Q: What does r²SCAN give for L12 YTl$_3$?
A: The V/N is 26.5 Å³/atom.
As measured, YTl3 (Pm-3m) has a volume of 25.71 Å³/atom (diffraction).

Task: estimate the r²SCAN result for Cs$_8$In$_2$O$_7$ [P2$_1$/c].
Answer: V/N 26.5 Å³/atom

Q: What does r²SCAN give for La$_3$Ni$_3$Sn [Cmcm]?
A: The mass density is 7.50 g/cc, the decomposition energy (negative if stable) is 58 meV per atom, the cohesive energy per atom is 4.59 eV atom⁻¹ and the electronic DOS g(E$_F$) is 0.68 per eV per atom.

Q: What does HSE06 give for Na$_3$GdI$_2$Br$_4$ [P2$_1$/c]?
A: The computed minimum direct band gap is 4.17 eV.

Q: What does r²SCAN give for Fe$_2$CoB$_2$ [P4/mbm]?
A: The total magnetic moment per atom is 1.25 μB per atom.

Task: estimate the r²SCAN+rVV10 result for the (111) NbGaGe surface [Fdd2].
Answer: surface energy per unit area 1.86 J m-2

Q: What does PBEsol give for the (11$\bar{2}$3) Zr$_2$VAl$_3$ surface [R$\bar{3}$m]?
A: The surface energy per unit area is 1.96 J m-2.

Q: What does r²SCAN give for the (101) surface of ZrRhGe [Pnma] (remark: on (101), O next to Zr, H to Rh and Zr)?
A: The DFT-r2SCAN reaction barrier for H$_2$O dissociation from the adsorbed molecular precursor is 0.18 eV, the DFT-r2SCAN energy of side-by-side H$_2$O dissociation products is -2.85 eV and the TS energy for H$_2$O bond scission calculated with the r2SCAN meta-GGA is -0.937 eV.

Task: estimate the PBEsol result for the (100) surface of Sc2Ir3Al [Cmmm].
Answer: electron work function 4.46 eV

Task: estimate the r²SCAN0 result for Y$_8$GeSi$_7$O$_{28}$ [Cm].
Answer: total magnetic moment per atom 0.00 μB per atom

Q: What does r²SCAN give for ScTa4C4 [I4/m]?
A: The mass density is 12.03 g/cc, the decomposition energy (negative if stable) is 0 meV per atom, the cohesive energy per atom is 8.15 eV atom⁻¹ and the electronic DOS g(E$_F$) is 0.18 per eV per atom.

Q: What does r²SCAN give for Cu$_3$Ga [P6$_3$/mmc]?
A: The ΔE$_f$ is -0.11 eV atom⁻¹.

Task: estimate the r²SCAN result for Ti$_6$GaC [R$\bar{3}$].
Answer: V/N 15.5 Å³/atom

Q: What does r²SCAN give for Li$_3$BN$_2$ [P4$_2$/mnm]?
A: The V/N is 9.3 Å³/atom.
Experimentally, it has a volume of 9.45 Å³/atom (diffraction).

Q: What does r²SCAN give for the (0001) VCrGeC surface [P$\bar{3}$m1]?
A: The surface energy per unit area is 1.96 J m-2.

Q: What does r²SCAN give for Sr$_2$F$_5$ [Ibam] (remark: the magnetic order is undecided)?
A: The maximum atomic magnetic moment μ$_{max}$ is 0.35 μB, the spontaneous magnetization is 0.12 T, the abs((N_↑ − N_↓)/(N_↑ + N_↓)) at E$_F$ is 100 % and the energetic preference for ferromagnetism over the lowest-lying alternative ordering is 0.0 meV per magnetic atom.